First-principles data

DFT (r2SCAN) run on Hf2InB3 (space group C2/m), no spin finished: theoretical energy gap = 0.00 eV
DFT (r2SCAN) run on Al2Te3 (space group Cmc21) finished: ε_elec from r2SCAN = 7.00
DFT (r2SCAN) run on PbHo2Te4 (space group Pnma) finished: volume = 34.2 Å3/atom
DFT (r2SCAN) run on (190)-oriented Li3MgCd2Te3Br3 surface (space group Pmn21) finished: surface formation energy = 0.20 J m-2
DFT (r2SCAN) run on CuMo2N3 (space group P-6m2) finished: bulk modulus = 283 GPa
DFT (r2SCAN) run on CsScO2 (space group P63/mmc) finished: theoretical direct band gap = 3.47 eV
DFT (r2SCAN) run on (011)-oriented Ti3BO surface (space group P21/c) finished: surface formation energy = 2.49 J m-2
r²SCAN+rVV10 run on ZnTe (zinc telluride) (space group Pa-3) finished: enthalpy of formation = -0.43 eV atom⁻¹ [expt.: ZnTe (F-43m): formation enthalpy -119.2 kJ/mol, or -0.6177 eV/atom (experimental value from handbooks)]